Simulation summary

[PBEsol] monoclinic Ni₃Al₄ (C2/m, #12), -2.4% [100] uniaxial strain: lattice parameter a = 10.97 Å, b = 3.851 Å, lattice parameter c = 4.843 Å, density = 4.843 g/cm3, average nearest-neighbour interatomic distance = 2.385 Å, min. Ni–1NN distance = 2.355 Å
[PBE] trigonal CdMn₂Te₃ (P3m1, #156), +2% [0001] uniaxial strain: lattice parameter a = 4.160 Å, lattice parameter c = 20.56 Å, density = 6.524 g/cm3, average nearest-neighbour interatomic distance = 2.926 Å, min. Cd–1NN distance = 3.032 Å, distance from cadmium to the furthest atom in its first coordination sphere = 3.104 Å
[PBE] trigonal CaZnO₂ (P3m1, #156), at a pressure of 0.5 GPa: lattice parameter a = 3.557 Å, lattice parameter c = 5.494 Å, density = 3.792 g/cm3, average nearest-neighbour interatomic distance = 2.054 Å, mean distance between the calcium site and the 4 closest atoms = 2.205 Å
[PBE] tetragonal MgMnGe (P4/nmm, #129), -2.25% [001] uniaxial strain: lattice parameter a = 3.904 Å, lattice parameter c = 6.365 Å, density = 5.199 g/cm3, average nearest-neighbour interatomic distance = 2.566 Å, min. Mn–1NN distance = 2.480 Å, distance from manganese to the furthest atom in its first coordination sphere = 2.865 Å [experiment: unstrained MgMnGe (P4/nmm): a = 3.963, c = 6.55 Å (diffraction)]
[PBEsol] cubic Heusler Mn₃Ga, ferromagnetic order: lattice parameter a = 5.650 Å, density = 8.639 g/cm3, average nearest-neighbour interatomic distance = 2.446 Å [experiment: Mn3Ga (D0_3, Fm-3m): a = 5.91 Å (cubic, out-of-plane parameter, film on V (001)); Mn3Ga (tetragonal, I4/mmm): density = 7184 kg/m³ (300 K, from X-ray cell)]
[PBEsol] monoclinic Nb₃VC₂N₂ (Cm, #8), +2% [001] uniaxial strain: lattice parameter a = 7.461 Å, b = 2.934 Å, lattice parameter c = 7.734 Å, density = 7.523 g/cm3, average nearest-neighbour interatomic distance = 2.155 Å, min. C–1NN distance = 2.167 Å
[PBE] Si6GeC5 (P31m), +1% biaxial strain in the (0001) plane: lattice parameter a = 5.653 Å, lattice parameter c = 5.304 Å, density = 3.408 g/cm3, average nearest-neighbour interatomic distance = 1.960 Å, min. Ge–1NN distance = 2.289 Å, distance from germanium to the furthest atom in its first coordination sphere = 2.294 Å
[PBEsol] cubic K2SiF6 (Fm-3m): lattice parameter a = 8.072 Å, density = 2.782 g/cm3, average nearest-neighbour interatomic distance = 1.967 Å [experiment: a = 8.17 Å (K2PtCl6 type), density = 2.665 g/cm³ (cubic, 290 K)]
[PBEsol] monoclinic Al₂Ga₂SiO₈ (C2/m, #12): lattice parameter a = 12.00 Å, b = 2.894 Å, lattice parameter c = 9.187 Å, density = 4.491 g/cm3, average nearest-neighbour interatomic distance = 1.816 Å, interaxial angle β in the conventional cell = 125.9 deg
[PBE+U] orthorhombic Sr₄MoVO₈ (Cmmm, #65): lattice parameter a = 5.596 Å, b = 12.78 Å, lattice parameter c = 5.587 Å
[PBEsol] columbite TiO₂, -1% [010] uniaxial strain: lattice parameter a = 4.561 Å, b = 5.443 Å, lattice parameter c = 4.894 Å, density = 4.365 g/cm3, average nearest-neighbour interatomic distance = 1.871 Å, min. O–1NN distance = 1.871 Å [experiment: TiO2 (Pbcn): a = 4.531, b = 5.501, c = 4.906 Å (powder, on the paper's own axes); unstrained TiO2 (srilankite, Pbcn): density = 4.39 g/cm³]
[PBE+U] orthorhombic Ca₃Gd₂In₂Sb₆ (Pbam, #55): lattice parameter a = 11.87 Å, b = 15.13 Å, lattice parameter c = 4.392 Å